| Compound | Space group | Case | Method | Remark | Result | observed |
|---|---|---|---|---|---|---|
| TiNi5 | Cmmm | - | MEAM (force field) | - | lowest optical phonon at the zone centre (negative if imaginary) 150.8 cm⁻¹ | - |
| Cd8SSe7 | P3m1 | - | hybrid DFT (HSE06) | - | calculated band gap 1.59 eV | - |
| TiNb3CN3 | Pm-3m | - | DFT (PBEsol) | - | shear modulus (Hill average) 178.1 GPa; Young's modulus (Hill average) 451.1 GPa; elastic constant C11 688.2 GPa; elastic constant C12 139.6 GPa; elastic constant C44 132.4 GPa; Poisson's ratio (Hill average) 0.267 | - |
| YPdSn | P-62m | - | DFT (r2SCAN) | - | elastic constant C33 130.6 GPa; elastic constant C44 58.67 GPa; Poisson's ratio (Hill average) 0.302; longitudinal speed of sound in a polycrystal 4.543 km/s; transverse speed of sound in a polycrystal 2.422 km/s; elastic Debye temperature 288.7 K | - |
| Ta2W2Ti | C2/m | - | PET-MAD-S 1.6 (machine-learned potential) | - | volume 16.9 Å³ per atom | - |
| CaYSi2 | Amm2 | - | PET-OMAD-S (machine-learned potential) | without LO-TO splitting | highest zone-center phonon frequency 360 cm⁻¹ | - |
| NiY2GeO6 | R-3 | - | r2SCAN+rVV10 | - | formation energy -2.79 eV per atom | - |
| CdZn3SeTe3 | R3m | at a pressure of 8 GPa | r2SCAN+D4 | - | lowest optical phonon at the zone centre (negative if imaginary) 19.10 cm⁻¹; mean electronic relative permittivity 7.406; long-wavelength refractive index (mean over directions) 2.721 | - |
| InGa2B2As5 | R3m | at a pressure of 6 GPa | DFT (PBEsol) | - | volume 18.6 Å³ per atom | - |
| In2GaAlP4 | R3m | - | DFT (PBEsol) | - | lowest optical phonon at the zone centre (negative if imaginary) 46.09 cm⁻¹; mean lattice thermal conductivity at 300 K 32.11 W/(m K); lattice thermal conductivity across the c axis at 300 K 36.21 W/(m K); mean lattice thermal conductivity at 300 K with a single isotope of each element 32.52 W/(m K) | - |
| L12 FePd3 | - | - | HSE12 | - | calculated band gap 0.00 eV | band gap = 0 eV (a metal, no gap) |
| Ti5Pd | Cmmm | +3% uniaxial deformation along [100] | DFT (r2SCAN) | - | longest distance from Pd to its first shell of neighbours 2.765 Å; mean transverse strain -1.179 % | - |
| CoCu2 | C2/m | - | PET-OMat-S (machine-learned potential) | - | shear modulus (Hill average) 55.77 GPa; Young's modulus (Hill average) 149.3 GPa; Poisson's ratio (Hill average) 0.339; longitudinal speed of sound in a polycrystal 5.070 km/s; transverse speed of sound in a polycrystal 2.503 km/s; elastic Debye temperature 369.9 K | - |
| K2BaMo2O8 | R-3m | +2% [1-100] uniaxial strain, lateral dimensions fixed | DFT (r2SCAN) | - | calculated smallest direct gap 5.023 eV | - |
| ZrSnO4 | I41md | - | DFT (r2SCAN) | - | calculated smallest direct gap 3.012 eV | - |
| Ba3Sr3Zn2 | Immm | - | DFT (PBEsol) | - | volume 41.9 Å³ per atom | - |
| LaCoPoO6 | P312 | - | PET-MAD-S 1.6 (machine-learned potential) | - | bulk modulus 137 GPa | - |
| SrLaAg2Ga2 | P-3m1 | - | SevenNet-0 (machine-learned potential) | - | volume 25.7 Å³ per atom | - |
| Cu2InGaS4 | I-4 | shear strain of +3.6% between the [001] and [110] directions | r2SCAN+D3(BJ)-ATM | - | calculated band gap 0.80 eV | - |
| Rb3NbSeTe3 | R3m | (0001) in-plane biaxial strain of +2.4%, no out-of-plane cell relaxation | DFT (PBEsol) | doubtful | static dielectric constant 9.8 | - |
| YMn2Ga2C | P4/mmm | -3% [100] uniaxial strain, lateral dimensions fixed | DFT (r2SCAN) | without LO-TO splitting | highest zone-center phonon frequency 617 cm⁻¹ | - |
| Ti3MoCuNi | I4/mmm | - | PET-OMat-S (machine-learned potential) | - | highest zone-centre vibration of the computed cell 281.5 cm⁻¹ | - |
| Rh4Sb3AsSe4 | R3 | - | hybrid DFT (HSE06) | - | formation energy -0.77 eV per atom | - |
| GaPO4 | Cmcm | lattice fixed to that of GaVO4 | LC-ωPBE | - | calculated band gap 10.14 eV | unstrained GaPO4 (P3121): band gap = 7.1 eV |
| vacancy-ordered double perovskite Cs2TeI6 | - | - | DD-r2SCANH | - | calculated band gap 2.59 eV | optical gap = 1.59 eV (UV-vis reflectance) |
| Al3Si | Pm-3m | lattice fixed to that of Al3Ge | HSE12 | doubtful | density of states within about 0.2 eV of the Fermi level 0.326 states/eV per atom; mean Fermi velocity 13.13 10⁵ m/s | - |
| scheelite-type LuVO4 | - | - | hybrid DFT (HSE06) | - | volume 11.4 Å³ per atom | LuVO4 (I41/amd): volume = 12.80 Å³/atom (298 K, diffraction) |
| Y2TiIn2 | Immm | - | PBEsol+DMFT | - | calculated band gap 0.00 eV | - |
| Ba2LaTaO6 | C2/m | - | DFT (PBEsol) | - | shear modulus (Hill average) 44.54 GPa; Young's modulus (Hill average) 120.1 GPa; Poisson's ratio (Hill average) 0.348; longitudinal speed of sound in a polycrystal 5.142 km/s; transverse speed of sound in a polycrystal 2.481 km/s | - |
| ScHfRhZn | P4mm | - | DFT (PBEsol) | without LO-TO splitting | highest zone-center phonon frequency 237 cm⁻¹ | - |
| Zr2PdSb3 | P-4m2 | +1.5% biaxial strain in the (001) plane | hybrid DFT (HSE06) | - | volume 22.6 Å³ per atom | - |
| Fe4Ga3 | I4/mmm | lattice fixed to that of Fe4Al3 | DFT (r2SCAN) | - | density of states within about 0.2 eV of the Fermi level 0.475 states/eV per atom; spin polarisation near the Fermi level -32.15 %; largest spin moment on one atom 2.690 μB | - |